Calculated properties

Q: What does PBE give for ZrO2 (P42/nmc) (-3.6% biaxial strain in the (110) plane)?
A: The cell length a is 3.585 angstrom, the length of lattice vector c is 5.090 angstrom, the crystal density is 6.262 g/cm^3, the average nearest-neighbor distance ⟨d$_{NN}$⟩ is 2.079 angstrom, the minimum first-shell distance around O is 2.079 angstrom and the largest O–ligand distance in the first coordination shell is 2.079 angstrom.
When unstrained ZrO2 (P42/nmc) is measured, a = 3.596, c = 5.177 Å (diffraction). When unstrained ZrO2 (tetragonal, P42/nmc) is measured, the density is 6.1 g/cm³ (theoretical density).

Q: What does rev-vdW-DF2 give for B$_2$NAs (P3m1, no. 156) (pressurized to 2 GPa)?
A: The cell length a is 2.736 angstrom, the length of lattice vector c is 19.54 angstrom, the crystal density is 4.345 g/cm^3 and the average nearest-neighbor distance ⟨d$_{NN}$⟩ is 1.775 angstrom.